In the lab, Nb3Si (Pm-3m) shows a volume of 18.79 Å³/atom (diffraction). With mBEEF, we obtain for A15 Nb3Si a volume of 16.2 Å³ per atom. Calculations on Ga4N3P in #6 with r²SCAN yield a volume of 13.3 Å³ per atom. With r²SCAN, we obtain for Cs2Pb2I3Cl2Br in Amm2 a volume of 42.8 Å³ per atom. With HISS, we obtain for Ag2In in Fd-3m a volume of 20.3 Å³ per atom. Calculations on CoI3 in #148 (P = 4.5 GPa) with vdW-DF-cx yield a volume of 26.2 Å³ per atom. With GGA-PBEsol, we obtain for In2BNP2 in #8 a volume of 16.8 Å³ per atom. With r2SCAN+SOC, we obtain for Ca2Cu2In in #71 a volume of 22.3 Å³ per atom. Calculations on BaAlGaSe4 in Ama2 with PET-OMat-S (machine-learned potential) yield a volume of 30.3 Å³ per atom. With rigid-ion Morse (force field), we obtain for Ca2MgO3 in P-3m1 a volume of 12.2 Å³ per atom. Calculations on NaCaScF6 in #143 with PET-MAD-S 1.6 (machine-learned potential) yield a volume of 11.1 Å³ per atom. Calculations on CaScS2 in R-3m with LDA yield a volume of 18.7 Å³ per atom. Measurements on CdS (P63mc) find a volume of 25.12 Å³/atom (diffraction). Calculations on greenockite (cadmium monosulfide) with r²SCAN yield a volume of 25.5 Å³ per atom.